Computed values

According to r2SCAN+rVV10 shifted to the HSE06 gap, Ga2Te2Se [Cc] has a long-wavelength refractive index of 2.93, an ε_inf of 8.60, a real refractive index (589 nm) of 3.43, a long-wavelength refractive-index anisotropy of 0.174, a birefringence value (Δn) at λ = 589 nm of 0.362 and a threshold energy for direct absorption of 1 per micrometer of 1.57 eV.
According to r2SCAN shifted to the HSE06 gap, barium tetragermanate (BaGe4O9) [P321] has a long-wavelength refractive index of 1.76, an ε_inf of 3.10, a real refractive index (589 nm) of 1.78, a long-wavelength refractive-index anisotropy of 0.009, a birefringence value (Δn) at λ = 589 nm of 0.008 and an Abbe number of 52. As measured, BaGe4O9 (P321) has a refractive index of 1.797 (at 589 nm, in the basal plane, polarizing microscope).
According to r2SCAN+rVV10 shifted to the HSE06 gap, AgMgBr4 [P-1] has a long-wavelength refractive index of 2.73, an ε_inf of 7.48, a real refractive index (589 nm) of 2.34, a long-wavelength refractive-index anisotropy of 1.426, a birefringence value (Δn) at λ = 589 nm of 1.226 and a threshold energy for direct absorption of 1 per micrometer of 1.19 eV.
According to r2SCAN+rVV10 shifted to the HSE06 gap, CsPmSnS3 [P21/m] has a long-wavelength refractive index of 2.41, an ε_inf of 5.82, a real refractive index (589 nm) of 2.61, a long-wavelength refractive-index anisotropy of 0.348, a birefringence value (Δn) at λ = 589 nm of 0.710 and a threshold energy for direct absorption of 1 per micrometer of 1.84 eV.
At the r2SCAN shifted to the HSE06 gap level, PbHg3F8 [Pm-3m] shows a long-wavelength refractive index of 1.84, an ε_inf of 3.37, a real refractive index (589 nm) of 1.89, an Abbe number of 18, a threshold energy for direct absorption of 1 per micrometer of 3.81 eV and a computed E_onset − Eg of 0.87 eV.
According to r2SCAN+U+rVV10 shifted to the HSE06 gap, Cs2MnAuBr6 [I4/mmm] has a long-wavelength refractive index of 2.52, an ε_inf of 6.33, a real refractive index (589 nm) of 1.65, a long-wavelength refractive-index anisotropy of 0.588, a birefringence value (Δn) at λ = 589 nm of 0.378 and a threshold energy for direct absorption of 1 per micrometer of 1.02 eV.
At the r2SCAN shifted to the HSE06 gap level, Na2Lu2B2TeO10 [P21/c] shows a long-wavelength refractive index of 1.77, an ε_inf of 3.14, a real refractive index (589 nm) of 1.79, a long-wavelength refractive-index anisotropy of 0.016, a birefringence value (Δn) at λ = 589 nm of 0.016 and an Abbe number of 52.
At the r2SCAN+rVV10 shifted to the HSE06 gap level, BaCaTe2 [C2/m] shows a long-wavelength refractive index of 2.39, an ε_inf of 5.73, a real refractive index (589 nm) of 2.60, a long-wavelength refractive-index anisotropy of 0.012, a birefringence value (Δn) at λ = 589 nm of 0.025 and a threshold energy for direct absorption of 1 per micrometer of 2.76 eV.
According to r2SCAN shifted to the HSE06 gap, Bi2ScInO6 [R3] has a long-wavelength refractive index of 2.26, an ε_inf of 5.11, a real refractive index (589 nm) of 2.34, a long-wavelength refractive-index anisotropy of 0.051, a birefringence value (Δn) at λ = 589 nm of 0.064 and an Abbe number of 21.
According to r2SCAN+rVV10 shifted to the HSE06 gap, K2Tl2CdCl6 [C2/m] has a long-wavelength refractive index of 1.80, an ε_inf of 3.23, a real refractive index (589 nm) of 1.84, a long-wavelength refractive-index anisotropy of 0.032, a birefringence value (Δn) at λ = 589 nm of 0.038 and an Abbe number of 26.
At the r2SCAN shifted to the HSE06 gap level, Ba2IrTaO6 [Fm-3m] shows a long-wavelength refractive index of 2.29, an ε_inf of 5.22, a real refractive index (589 nm) of 2.36, an Abbe number of 23, a threshold energy for direct absorption of 1 per micrometer of 3.90 eV and a computed E_onset − Eg of 0.64 eV.
At the r2SCAN+U+rVV10 shifted to the HSE06 gap level, Ti2Br3Cl3 [Pm] shows a long-wavelength refractive index of 2.02, an ε_inf of 4.08, a real refractive index (589 nm) of 2.11, a long-wavelength refractive-index anisotropy of 0.216, a birefringence value (Δn) at λ = 589 nm of 0.269 and a threshold energy for direct absorption of 1 per micrometer of 2.52 eV.
According to r2SCAN+rVV10 shifted to the HSE06 gap, Na3Bi2CrSe6 [C2/m] has a long-wavelength refractive index of 3.04, an ε_inf of 9.21, a real refractive index (589 nm) of 3.51, a long-wavelength refractive-index anisotropy of 0.358, a birefringence value (Δn) at λ = 589 nm of 0.594 and a threshold energy for direct absorption of 1 per micrometer of 1.67 eV.
According to r2SCAN shifted to the HSE06 gap, InSb3(PO4)6 [Pc] has a long-wavelength refractive index of 1.66, an ε_inf of 2.76, a real refractive index (589 nm) of 1.68, a long-wavelength refractive-index anisotropy of 0.006, a birefringence value (Δn) at λ = 589 nm of 0.007 and an Abbe number of 58.
At the r2SCAN shifted to the HSE06 gap level, BaSrZn2O2Se2 [P3m1] shows a long-wavelength refractive index of 2.18, an ε_inf of 4.75, a real refractive index (589 nm) of 2.28, a long-wavelength refractive-index anisotropy of 0.182, a birefringence value (Δn) at λ = 589 nm of 0.235 and an Abbe number of 15.
At the r2SCAN+U shifted to the HSE06 gap level, Magnéli phase Ti7O13 shows a long-wavelength refractive index of 2.58, an ε_inf of 6.64, a real refractive index (589 nm) of 2.06, a long-wavelength refractive-index anisotropy of 0.466, a birefringence value (Δn) at λ = 589 nm of 0.827 and a threshold energy for direct absorption of 1 per micrometer of 1.39 eV.
According to r2SCAN shifted to the HSE06 gap + spin-orbit coupling, RbNa2TlI4 [P2/m] has a long-wavelength refractive index of 1.97, an ε_inf of 3.89, a real refractive index (589 nm) of 2.06, a long-wavelength refractive-index anisotropy of 0.054, a birefringence value (Δn) at λ = 589 nm of 0.069 and an Abbe number of 14.
At the r2SCAN+rVV10 shifted to the HSE06 gap level, C12H28N6NiS2 [P-1] shows a long-wavelength refractive index of 1.68, an ε_inf of 2.83, a real refractive index (589 nm) of 1.71, a long-wavelength refractive-index anisotropy of 0.228, a birefringence value (Δn) at λ = 589 nm of 0.248 and an Abbe number of 44.
At the r2SCAN+rVV10 shifted to the HSE06 gap level, KOsH2Cl8 [P-1] shows a long-wavelength refractive index of 2.01, an ε_inf of 4.05, a real refractive index (589 nm) of 2.26, a long-wavelength refractive-index anisotropy of 0.115, a birefringence value (Δn) at λ = 589 nm of 0.220 and a threshold energy for direct absorption of 1 per micrometer of 2.35 eV.
At the r2SCAN shifted to the HSE06 gap level, TbY3S6 [P21/m] shows a long-wavelength refractive index of 2.48, an ε_inf of 6.16, a real refractive index (589 nm) of 2.65, a long-wavelength refractive-index anisotropy of 0.027, a birefringence value (Δn) at λ = 589 nm of 0.037 and a threshold energy for direct absorption of 1 per micrometer of 2.57 eV.
At the r2SCAN+rVV10 shifted to the HSE06 gap level, CdPuO2(TeO3)2 [C2/m] shows a long-wavelength refractive index of 2.05, an ε_inf of 4.21, a real refractive index (589 nm) of 2.12, a long-wavelength refractive-index anisotropy of 0.228, a birefringence value (Δn) at λ = 589 nm of 0.230 and an Abbe number of 18.
According to r2SCAN+U shifted to the HSE06 gap, Li3FeIrO5 [P-1] has a long-wavelength refractive index of 2.35, an ε_inf of 5.54, a real refractive index (589 nm) of 2.06, a long-wavelength refractive-index anisotropy of 0.531, a birefringence value (Δn) at λ = 589 nm of 0.309 and a threshold energy for direct absorption of 1 per micrometer of 1.61 eV.
According to r2SCAN shifted to the HSE06 gap, Ba3SrSi2O8 [P-3m1] has a long-wavelength refractive index of 1.77, an ε_inf of 3.14, a real refractive index (589 nm) of 1.79, a long-wavelength refractive-index anisotropy of 0.042, a birefringence value (Δn) at λ = 589 nm of 0.045 and an Abbe number of 50.
At the r2SCAN shifted to the HSE06 gap level, Ag3SiF7 [Cm] shows a long-wavelength refractive index of 1.65, an ε_inf of 2.72, a real refractive index (589 nm) of 1.68, a long-wavelength refractive-index anisotropy of 0.072, a birefringence value (Δn) at λ = 589 nm of 0.086 and an Abbe number of 31.
At the r2SCAN shifted to the HSE06 gap level, 2H-AuAlO2 [P63/mmc] shows a long-wavelength refractive index of 2.66, an ε_inf of 7.07, a real refractive index (589 nm) of 3.00, a long-wavelength refractive-index anisotropy of 0.522, a birefringence value (Δn) at λ = 589 nm of 0.878 and a threshold energy for direct absorption of 1 per micrometer of 2.64 eV.
At the r2SCAN+rVV10 shifted to the HSE06 gap level, C14H18Cl2N2PdS2 [P21/c] shows a long-wavelength refractive index of 1.92, an ε_inf of 3.70, a real refractive index (589 nm) of 2.08, a long-wavelength refractive-index anisotropy of 0.391, a birefringence value (Δn) at λ = 589 nm of 0.596 and a threshold energy for direct absorption of 1 per micrometer of 2.70 eV.
At the r2SCAN+rVV10 shifted to the HSE06 gap level, RbNaTlBi [R3m] shows a long-wavelength refractive index of 3.54, an ε_inf of 12.5, a real refractive index (589 nm) of 4.05, a long-wavelength refractive-index anisotropy of 0.559, a birefringence value (Δn) at λ = 589 nm of 0.950 and a threshold energy for direct absorption of 1 per micrometer of 1.11 eV.
At the r2SCAN shifted to the HSE06 gap level, LiBeAs [P4/nmm] shows a long-wavelength refractive index of 2.90, an ε_inf of 8.43, a real refractive index (589 nm) of 3.16, a long-wavelength refractive-index anisotropy of 0.130, a birefringence value (Δn) at λ = 589 nm of 0.163 and a threshold energy for direct absorption of 1 per micrometer of 2.78 eV.
At the r2SCAN shifted to the HSE06 gap level, In2HfO5 [Pnma] shows a long-wavelength refractive index of 2.05, an ε_inf of 4.19, a real refractive index (589 nm) of 2.10, a long-wavelength refractive-index anisotropy of 0.063, a birefringence value (Δn) at λ = 589 nm of 0.058 and an Abbe number of 25.
According to r2SCAN shifted to the HSE06 gap, AgCrZrS4 [Imma] has a long-wavelength refractive index of 2.97, an ε_inf of 8.80, a real refractive index (589 nm) of 3.54, a long-wavelength refractive-index anisotropy of 0.038, a birefringence value (Δn) at λ = 589 nm of 0.148 and a threshold energy for direct absorption of 1 per micrometer of 1.50 eV.
At the r2SCAN+rVV10 shifted to the HSE06 gap level, C9H6N2O2S [P-1] shows a long-wavelength refractive index of 1.95, an ε_inf of 3.80, a real refractive index (589 nm) of 2.09, a long-wavelength refractive-index anisotropy of 0.785, a birefringence value (Δn) at λ = 589 nm of 1.060 and a threshold energy for direct absorption of 1 per micrometer of 3.02 eV.
According to r2SCAN shifted to the HSE06 gap, CsRb2MgF5 [Immm] has a long-wavelength refractive index of 1.47, an ε_inf of 2.15, a real refractive index (589 nm) of 1.47, a long-wavelength refractive-index anisotropy of 0.007, a birefringence value (Δn) at λ = 589 nm of 0.007 and an Abbe number of 96.